DFT results

Ta4Sb2AsP (space group P-3m1)
functional: SevenNet-0 (machine-learned potential)
bulk modulus: 146 GPa

FeOCl (space group P2/c)
functional: HSE06
net moment: 0.0 μB per atom

wurtzite MgTe, uniaxially strained by -4.5% along [11-20]
functional: r2SCAN+D3(BJ)
calculated smallest direct gap: 3.011 eV
expt.: unstrained MgTe (β, wurtzite, P63mc): band gap = 3.49 eV (direct)

UOS (space group P4/nmm)
functional: r2SCAN
net moment: 0.7 μB per atom

wurtz-stannite MgCu2SiS4, (001)-plane biaxial strain: -1%
functional: HSE06
lattice constant a: 7.486 Å
lattice constant b: 6.400 Å
lattice constant c: 6.240 Å
density: 3.419 g/cm³
mean distance to the nearest neighbour: 2.210 Å
shortest distance from Mg to its first shell of neighbours: 2.423 Å
expt.: MgCu2SiS4 (Pmn21): a = 7.563, b = 6.448, c = 6.179 Å (single crystal, single-crystal X-ray diffraction, on the paper's own axes); unstrained MgCu2SiS4 (orthorhombic, Pmn21): density = 3.392 g/cm³ (from X-ray cell)

chalcopyrite LiGaTe2
functional: LDA+SOC
calculated smallest direct gap: 1.358 eV
expt.: band gap = 2.41 eV

PbCdSTe (space group R3m), at 1.5 GPa
functional: HSE06
calculated smallest direct gap: 1.156 eV

orthorhombic ZnSnAs2 (space group #40)
functional: PBEsol
energy of formation: -0.1 eV per atom
expt.: ZnSnAs2 (I-42d): formation enthalpy = -58.6 kJ/mol

NiAs-type AlAs, uniaxially strained by -2% along [0001]
functional: HSEsol+SOC
volume: 18 Å³ per atom
expt.: unstrained AlAs (F-43m): volume = 22.67 Å³/atom (diffraction)

orthorhombic Sc4AsSe3 (space group #65)
functional: r2SCAN
lattice constant a: 7.766 Å
lattice constant b: 10.96 Å
lattice constant c: 3.863 Å
density: 4.965 g/cm³
mean distance to the nearest neighbour: 2.700 Å
shortest distance from Se to its first shell of neighbours: 2.740 Å

orthorhombic B3N2As (space group #42)
functional: PBEsol+D3(BJ)
density of states within about 0.2 eV of the Fermi level: 0.131 states/eV per atom

trigonal MgZn5S3Te3 (space group #156), uniaxially strained by +0.75% along [11-20]
functional: PBEsol
hole mass (harmonic mean over directions): 0.251 m_e
energy relative to the unstrained cell: 0.242 meV/atom
uniaxial stress, positive in tension: 0.504 GPa

AgAl2Se4 (space group P-42m)
functional: LDA
elastic constant C33: 61.50 GPa
elastic constant C44: 16.72 GPa
Poisson's ratio (Hill average): 0.347
longitudinal speed of sound in a polycrystal: 3.671 km/s
transverse speed of sound in a polycrystal: 1.777 km/s
elastic Debye temperature: 206.7 K

trigonal RuAl4Ni5 (space group #156)
functional: r2SCAN
density of states within about 0.2 eV of the Fermi level: 0.779 states/eV per atom
spin polarisation near the Fermi level: -41.35 %
largest spin moment on one atom: 0.848 μB

monoclinic Mg2CdHg3O6 (space group #12)
functional: PBEsol
mean distance from the Cd site to its 6 nearest neighbours: 2.302 Å

Zr6GeBi2 (space group P-62m), P-62m order with 42% unlike pairs
functional: MACE-MPA-0 (machine-learned potential)
energy of formation: -0.4 eV per atom

tetragonal YFeB (space group #129)
functional: PBEsol+SOC
net moment: 0.2 μB per atom

Cu2AsCl (space group P3m1), at 3 GPa
functional: r2SCAN+D3(BJ)
volume: 16 Å³ per atom

rhombohedral InGa6As7 (space group #160)
functional: r2SCAN
hole mass (harmonic mean over directions): 0.146 m_e

orthorhombic InGaBi2 (space group #25)
functional: HSE06
density of states within about 0.2 eV of the Fermi level: 0.346 states/eV per atom
mean Fermi velocity: 12.83 10⁵ m/s

tetragonal NiPdCu4Zn6 (space group #139)
functional: HSE06
density of states within about 0.4 eV of the Fermi level: 0.264 states/eV per atom

hexagonal BaAuP (space group #187), +1.5% strain along [0001], no Poisson relaxation
functional: SevenNet-0 (machine-learned potential)
energy relative to the unstrained cell: 1.313 meV/atom
uniaxial stress, positive in tension: 1.037 GPa

Mg3ZnTi2Si2O12 (space group P1)
functional: r2SCAN
remark: doubtful
hole mass (harmonic mean over directions): 4.384 m_e

orthorhombic SrRuO3 (space group #74), (010)-plane biaxial strain: +2%
functional: PET-OMat-S (machine-learned potential)
energy relative to the unstrained cell: 9.257 meV/atom
mean in-plane stress, positive in tension: 5.914 GPa